First-principles data

With DFT-PBEsol, we obtain for Na3As-type rubidium antimonide ((0001) in-plane biaxial strain of +1.2%) a lattice constant a of 6.364 Å, a lattice constant c of 11.09 Å, a density of 3.229 g/cm³, a mean distance to the nearest neighbour of 3.675 Å, a shortest distance from Sb to its first shell of neighbours of 3.674 Å and a longest distance from Sb to its first shell of neighbours of 4.123 Å. Measurements on unstrained Rb3Sb (P63/mmc) find a = 6.28, c = 11.18 Å (powder, X-ray diffraction). Measurements on unstrained Rb3Sb (cubic) find a density of 3.64 g/cm³ (X-ray density).
Calculations on a 2D sheet of vanadium diselenide with HSEsol yield an electron affinity of 5.24 eV.